Computed values

Q: What does DFT-PBEsol give for rhombohedral Ba4O12RuSn2Ti [R-3m] (remark: doubtful)?
A: The average electron effective mass is 3.37 m_e.

Q: What does HSE06+BSE give for hexagonal Br3HSi [P63] (external pressure of 2 GPa)?
A: The binding energy E_b of the lowest-energy direct exciton is 1.332 eV, the energy of the first bright exciton is 4.792 eV and the refractive index n at 589 nm with electron-hole interaction is 1.960.

Task: estimate the DFT-PBEsol result for orthorhombic Ta2Zn [Fmmm] (uniaxial [010] strain of +2%, laterally clamped).
Answer: density of states within about 0.2 eV of the Fermi energy 0.795 states/eV per atom, avg. Fermi velocity v_F 4.424 10⁵ m/s, energy difference ΔE with respect to the unstrained lattice 5.331 meV/atom and stress along the uniaxial loading direction (positive for tension) 5.247 GPa

Q: What does DFT-PBEsol give for Rb2TlPO4 [Imm2] (on the lattice of K2TlPO4)?
A: The median energy of optical transitions is 9.323 eV.

Q: What does hybrid DFT (HSE06) give for Ru4CoAu4 [I4/mmm] (-3.6% biaxial strain in the (100) plane) (remark: doubtful)?
A: The energy difference ΔE with respect to the unstrained lattice is 33.27 meV/atom and the half-trace of the in-plane stress tensor (compression negative) is -8.942 GPa.

Task: estimate the LAK result for tetragonal Cd2SeTe [P4/nmm] (uniaxial [100] strain of +3%, laterally clamped).
Answer: density of states within about 0.2 eV of the Fermi energy 0.172 states/eV per atom

Task: estimate the DFT (r2SCAN) result for monoclinic C5HfSi3Ta [Cm].
Answer: V/N 12 Å³ per atom

Q: What does rev-vdW-DF2 give for NbW3Se6Te2 [P3m1]?
A: The ΔE_f is -0.5 eV/atom.

Q: What does DFT (r2SCAN) give for Zn3STe2 [P3m1] (+1% uniaxial strain along [1-100], other dimensions held)?
A: The calculated band-gap energy is 0.7 eV.

Task: estimate the DFT-PBEsol result for rhombohedral Cd2Cu2PSb [R3m].
Answer: V/N 20 Å³ per atom

Task: estimate the hybrid DFT (HSE06) result for tetragonal Ba2CuF6 [I4/mmm] (remark: doubtful).
Answer: calculated band-gap energy 3.1 eV

Q: What does AM05 give for NbRuFeIn [F-43m] (remark: without LO-TO splitting)?
A: The maximum zone-center phonon frequency (no LO-TO splitting) is 234 1/cm.

Q: What does DFT (r2SCAN) give for triclinic Ag2AsK2PRb2 [P1] (P1 ordering, 67% unlike pairs)?
A: The energy per atom referenced to the Pm atomic arrangement is 0.176 meV/atom.

Task: estimate the rev-vdW-DF2 result for monoclinic S8Sn2TaZr [P2/m] (lattice fixed to that of ZrTaSn2Se8).
Answer: density of states within about 0.4 eV of the Fermi energy 0.259 states/eV per atom

Task: estimate the optB88-vdW result for Si4CGe3 [P3m1].
Answer: ΔE_f 0.3 eV/atom

Task: estimate the DFT (r2SCAN) result for trigonal CoCuSn2 [P-3m1].
Answer: ΔE_f 0.1 eV/atom

Task: estimate the rev-vdW-DF2 result for B2 AlPd [Pm-3m] (uniaxial strain ∥ [111]: -0.5%).
Answer: density of states within about 0.2 eV of the Fermi energy 0.316 states/eV per atom, avg. Fermi velocity v_F 10.52 10⁵ m/s, energy difference ΔE with respect to the unstrained lattice 0.260 meV/atom and stress along the uniaxial loading direction (positive for tension) -1.153 GPa

Task: estimate the hybrid DFT (HSE06) result for Cs2SiH6 [Fm-3m] (+2% uniaxial strain along [001], other dimensions held) (remark: doubtful).
Answer: reciprocal of the direction-averaged inverse hole effective mass 1.934 m_e

Task: estimate the DD-r²SCANH result for Sr3Al3Si2VO14 [P321].
Answer: calculated band-gap energy 4.7 eV

Q: What does hybrid DFT (HSE06) give for tetragonal AlCdNi2 [P4/mmm] (remark: without LO-TO splitting)?
A: The maximum zone-center phonon frequency (no LO-TO splitting) is 317 1/cm.

Task: estimate the rev-vdW-DF2 result for ScSb3Se6 [R-3m] (remark: doubtful: the gap is so narrow that the bands may be crossed or inverted).
Answer: calculated smallest direct gap 0.136 eV

Task: estimate the PET-MAD-S 1.6 (machine-learned potential) result for tetragonal Al4Ti [I4/m].
Answer: single-crystal elastic constant C44 75.76 GPa and polycrystalline Poisson's ratio ν (Hill average) 0.273

Q: What does DFT-PBEsol give for cubic In4ScY3 [Im-3m]?
A: The ΔE_f is -0.5 eV/atom.

Task: estimate the DFT-PBEsol result for hexagonal La2O3 [P-3m1].
Answer: V/N 16 Å³ per atom
Experimentally, La2O3 (Ia-3) has a volume of 18.62 Å³/atom (diffraction).

Task: estimate the DFT (r2SCAN) result for orthorhombic LiMnO4 [Cmcm].
Answer: ΔE_f -1.5 eV/atom

Task: estimate the WC result for cubic BiNaO6Ta2 [Fm-3m].
Answer: density of states within about 0.2 eV of the Fermi energy 0.350 states/eV per atom

Task: estimate the SevenNet-l3i5 (machine-learned potential) result for cubic Fe3Zn [Fm-3m] (remark: doubtful: the cell is unstable against strain in DFT).
Answer: single-crystal elastic constant C11 195.8 GPa, single-crystal elastic constant C12 198.9 GPa and single-crystal elastic constant C44 54.98 GPa

Q: What does DFT-PBEsol give for hexagonal Ni3V [P63/mmc] (lattice fixed to that of NbNi3)?
A: The calculated band-gap energy is 0.0 eV.

Q: What does rSCAN give for tetragonal As3Cd2CsMg2 [P4mm]?
A: The calculated band-gap energy is 1.3 eV.

Q: What does DFT-PBEsol give for tetragonal GePt2Pu2 [P4/mbm] (remark: not the ground state)?
A: The minimum optical phonon frequency ω_min at the Γ point (imaginary modes negative) is 32.92 1/cm.

Q: What does SevenNet-l3i5 (machine-learned potential) give for RhNi2Cu2Al5 [P4mm]?
A: The V/N is 13 Å³ per atom.

Q: What does rev-vdW-DF2 give for WInOBr4 [C2/m]?
A: The V/N is 26 Å³ per atom.